DFT results

Crystal  Symmetry  System  Method  Remark  Result  expt.
Ba6W3O14  P3  -  DFT (PBEsol)  doubtful: it relaxed to a cell whose proportions differ from the given one's by over 8%  mean density of states in a window of roughly ±0.4 eV centred on E_F 0.627 states/eV per atom  -
HfNbCS  P-3m1  -  DFT (r2SCAN)  -  mean density of states in a window of roughly ±0.4 eV centred on E_F 0.312 states/eV per atom; energy relative to the P-6m2 ordering 2.372 meV per atom  -
TaW4S9Te  R3m  -  vdW-DF-C09  -  mean density of states in a window of roughly ±0.4 eV centred on E_F 0.157 states/eV per atom  -
In9GaPb2  P4/mmm  +1.5% (010) biaxial strain, out-of-plane dimension fixed  BEEF-vdW  -  mean density of states in a window of roughly ±0.4 eV centred on E_F 0.509 states/eV per atom; elastic strain energy 3.017 meV per atom; average in-plane stress (σ_xx + σ_yy)/2 (tensile > 0) 1.036 GPa  -
Y6Sb5S  C2/m  on the lattice of Y6As5S  DFT (r2SCAN)  -  mean density of states in a window of roughly ±0.4 eV centred on E_F 0.180 states/eV per atom  -
Sn3S2Se2Te2  P-3m1  ordered, space group P3m1, 17% unlike pairs  HSE06+D3(BJ)  -  mean density of states in a window of roughly ±0.4 eV centred on E_F 0.158 states/eV per atom  -
Ni3HgAlGa  Pmmm  +1% (001) biaxial strain, out-of-plane dimension fixed  DFT (r2SCAN)  -  mean density of states in a window of roughly ±0.4 eV centred on E_F 0.469 states/eV per atom; elastic strain energy 2.564 meV per atom; average in-plane stress (σ_xx + σ_yy)/2 (tensile > 0) 3.325 GPa  -
FePt  Pmma  -  hybrid DFT (HSE06)  -  mean density of states in a window of roughly ±0.4 eV centred on E_F 0.432 states/eV per atom; maximum site-projected spin moment 3.603 Bohr magnetons  FePt (P4/mmm): ordered moment = 2.8 μB (for Fe)
Ta4SeS11  Pm  -  DFT (LDA)  -  mean density of states in a window of roughly ±0.4 eV centred on E_F 0.180 states/eV per atom  -
MnHg3Se4  P-43m  ferromagnetic  MS-PBEl  -  mean density of states in a window of roughly ±0.4 eV centred on E_F 0.062 states/eV per atom; degree of spin polarisation around E_F 84.82 %; maximum site-projected spin moment 4.385 Bohr magnetons  -
VN  I4/mmm  -  DFT (r2SCAN)  -  mean density of states in a window of roughly ±0.4 eV centred on E_F 0.842 states/eV per atom  -
Zr6FeCd5  Immm  at 2 GPa  OFR2  -  mean density of states in a window of roughly ±0.4 eV centred on E_F 0.762 states/eV per atom  -
Co5Al6  Immm  +1.6% uniaxial strain parallel to [100]  DFT (LDA)  -  mean density of states in a window of roughly ±0.4 eV centred on E_F 0.467 states/eV per atom  -
Zr3TiSb2As2  P-6m2  -  rMS-RPBEl  -  mean density of states in a window of roughly ±0.4 eV centred on E_F 0.367 states/eV per atom  -
Ag12CuAu  Cmmm  -  DFT (r2SCAN)  -  mean density of states in a window of roughly ±0.4 eV centred on E_F 0.253 states/eV per atom  -
HfWN2  P-6  -0.8% (10-10) biaxial strain  DFT (r2SCAN)  -  mean density of states in a window of roughly ±0.4 eV centred on E_F 0.150 states/eV per atom; elastic strain energy 2.896 meV per atom; average in-plane stress (σ_xx + σ_yy)/2 (tensile > 0) -4.994 GPa  -